First-principles data

When MgCd3S2Se2 (R3m) (+2% biaxial strain in the (0001) plane) is calculated with r2SCAN, the calculated band gap is 0.70 eV.
When B3P2Sb (Imm2) (external pressure of 6 GPa) is calculated with LDA, the calculated band gap is 0.52 eV.
We ran optB88-vdW on W3Cr5 (P4/mmm) and found that its calculated band gap is 0.00 eV.
We ran HSE06 on BaSr2MgO (P4/mmm) and found that its calculated band gap is 0.00 eV.
When Mg3Sc (P63/mmc) is calculated with r2SCAN, the calculated band gap is 0.00 eV.
When Ta3Al5 (Pmmm) is calculated with HSE06, the calculated band gap is 0.00 eV.
We ran LC-ωPBE on ordered K0.5Na0.5PbBr3 (R3) (uniaxially strained by +2.4% along [1-100]) and found that its calculated band gap is 7.94 eV.
When Ca2IrPtZn (Cm) is calculated with optPBE-vdW, the calculated band gap is 0.00 eV.
We ran HSE06 on ZnSiSb2 (Pna21) and found that its calculated band gap is 0.96 eV.
We ran r2SCAN+rVV10 on PdPtAl4 (P4/mmm) and found that its calculated band gap is 0.00 eV.
We ran HSE06 on BaSe3 (Pc) (remark: doubtful: it relaxed to a cell whose proportions differ from the given one's by over 8%) and found that its calculated band gap is 1.64 eV. In the lab, BaSe3 (P-421m) shows a band gap of 1.6 eV (powder, optical absorption edge).
We ran HSE06 on ScLa (P-6m2) and found that its calculated band gap is 0.00 eV.